First-principles data

Compound & Symmetry & System & Functional & Result & measured \\
\hline
tetragonal lithium calcium silicate (Li$_2$CaSiO$_4$) & I$\bar{4}$2m & - & PBEsol & shear modulus (Hill average) 55.93 GPa; Young's modulus (Hill average) 141.1 GPa; elastic constant C11 226.8 GPa; elastic constant C12 48.77 GPa; elastic constant C13 73.02 GPa & - \\
cubic LuPd$_2$Sn intermetallic & Fm$\bar{3}$m & - & PET-OMAD-S (machine-learned potential) & shear modulus (Hill average) 31.17 GPa; Young's modulus (Hill average) 86.09 GPa; elastic constant C11 142.8 GPa; elastic constant C12 109.2 GPa; elastic constant C44 47.11 GPa; Poisson's ratio (Hill average) 0.381 & - \\
alpha-beryllium sulfate & - & -1% (001) biaxial strain & PBEsol & shear modulus (Hill average) 33.90 GPa; Young's modulus (Hill average) 76.16 GPa; elastic constant C11 81.85 GPa; elastic constant C12 -20.26 GPa; elastic constant C13 27.33 GPa & - \\
Ba4S3O & Pm-3m & - & PET-OMAD-S (machine-learned potential) & shear modulus (Hill average) 26.80 GPa; Young's modulus (Hill average) 67.91 GPa; highest zone-centre vibration of the computed cell 188.0 cm⁻¹; Poisson's ratio (Hill average) 0.267; longitudinal speed of sound in a polycrystal 4.271 km/s; transverse speed of sound in a polycrystal 2.408 km/s & - \\
cubic NiGa intermetallic & Pm$\bar{3}$m & in the RuGa lattice & MACE-MPA-0 (machine-learned potential) & shear modulus (Hill average) 11.46 GPa; Young's modulus (Hill average) 32.61 GPa; elastic constant C11 73.23 GPa; elastic constant C12 69.04 GPa; elastic constant C44 28.91 GPa; Poisson's ratio (Hill average) 0.423 & - \\
B1 potassium fluoride & - & - & PET-OMAD-S (machine-learned potential) & shear modulus (Hill average) 17.92 GPa; Young's modulus (Hill average) 45.14 GPa; elastic constant C11 66.09 GPa; elastic constant C12 13.95 GPa; elastic constant C44 13.88 GPa; highest zone-centre vibration of the computed cell 195.6 cm⁻¹ & shear modulus = 16.4 GPa, Young's modulus = 41 GPa, C11 = 64.85 GPa (B1, single crystal, 298 K, adiabatic), C12 = 15.2 GPa (single crystal, 300 K), C44 = 12.5 GPa (cubic, single crystal, 298 K) \\
rhombohedral Al$_2$NP & R3m & -2.4% (0001) biaxial strain & PBE+D3(BJ) & shear modulus (Hill average) 51.58 GPa; Young's modulus (Hill average) 135.9 GPa; elastic constant C11 186.5 GPa; elastic constant C12 67.60 GPa; elastic constant C13 86.77 GPa; elastic constant C33 293.5 GPa & - \\
B20 cobalt monosilicide & - & under an applied pressure of 3 GPa & PET-OMAD-S (machine-learned potential) & shear modulus (Hill average) 125.1 GPa; Young's modulus (Hill average) 319.6 GPa; elastic constant C11 402.8 GPa; elastic constant C12 158.1 GPa; elastic constant C44 126.9 GPa; Poisson's ratio (Hill average) 0.278 & CoSi (P213) at ambient pressure: C11 = 345.3 GPa (single crystal, 300 K), C12 = 133.2 GPa (single crystal, 6.5 K, sound velocities), C44 = 115.9 GPa (single crystal, 300 K) \\
cubic ordered ZnSe$_{0.75}$S$_{0.25}$ & P$\bar{4}$3m & - & PET-OMAD-S (machine-learned potential) & shear modulus (Hill average) 29.24 GPa; Young's modulus (Hill average) 76.22 GPa; highest zone-centre vibration of the computed cell 285.1 cm⁻¹; energy of mixing from ZnSe and ZnS in the F-43m structure 6.492 meV/atom; Poisson's ratio (Hill average) 0.303; longitudinal speed of sound in a polycrystal 4.501 km/s & - \\
Li4H3I & Pm-3m & - & PBEsol & shear modulus (Hill average) 19.41 GPa; Young's modulus (Hill average) 46.73 GPa; highest zone-centre vibration of the computed cell 611.2 cm⁻¹; Poisson's ratio (Hill average) 0.204; longitudinal speed of sound in a polycrystal 4.972 km/s; transverse speed of sound in a polycrystal 3.033 km/s & - \\
trigonal BaCd$_2$Sb$_2$ (barium cadmium antimonide) & P$\bar{3}$m1 & - & PBEsol & shear modulus (Hill average) 15.88 GPa; Young's modulus (Hill average) 42.25 GPa; elastic constant C11 78.16 GPa; elastic constant C12 26.46 GPa; elastic constant C13 25.70 GPa; elastic constant C33 63.08 GPa & - \\
cubic LiAg$_2$Si (lithium silver silicide) & Fm$\bar{3}$m & - & PET-OMAD-S (machine-learned potential) & shear modulus (Hill average) 32.21 GPa; Young's modulus (Hill average) 86.15 GPa; elastic constant C11 103.3 GPa; elastic constant C12 80.73 GPa; elastic constant C44 62.77 GPa; Poisson's ratio (Hill average) 0.337 & - \\
zinc-blende ZnS & - & - & PBEsol & shear modulus (Hill average) 34.53 GPa; Young's modulus (Hill average) 90.44 GPa; elastic constant C11 106.8 GPa; elastic constant C12 65.40 GPa; elastic constant C44 48.65 GPa; Poisson's ratio (Hill average) 0.310 & shear modulus = 30.9 GPa (isotropic average of measured elastic constants), Young's modulus = 75 GPa (zincblende), C11 = 104.62 GPa (cubic, single crystal, 298 K, constant E), C12 = 65.3 GPa (zincblende, 300 K), C44 = 46 GPa (cubic), Poisson's ratio = 0.31 (cubic, polycrystal, 293 K) \\
tetragonal CuAgI$_2$ (copper silver iodide) & P$\bar{4}$m2 & - & GFN1-xTB (tight binding) & shear modulus (Hill average) 12.45 GPa; Young's modulus (Hill average) 34.33 GPa; Poisson's ratio (Hill average) 0.379; longitudinal speed of sound in a polycrystal 3.436 km/s; transverse speed of sound in a polycrystal 1.518 km/s; elastic Debye temperature 159.6 K & - \\
TiWIrAl & F-43m & - & PET-MAD-S 1.6 (machine-learned potential) & shear modulus (Hill average) 52.44 GPa; Young's modulus (Hill average) 145.2 GPa; elastic constant C11 239.2 GPa; elastic constant C12 194.2 GPa; elastic constant C44 91.23 GPa; Poisson's ratio (Hill average) 0.384 & - \\
hexagonal LiCu$_2$ intermetallic & P6/mmm & - & PET-OMat-S (machine-learned potential) & shear modulus (Hill average) 17.80 GPa; Young's modulus (Hill average) 49.82 GPa; elastic constant C11 141.8 GPa; elastic constant C12 82.65 GPa; elastic constant C13 26.14 GPa; elastic constant C33 186.5 GPa & - \\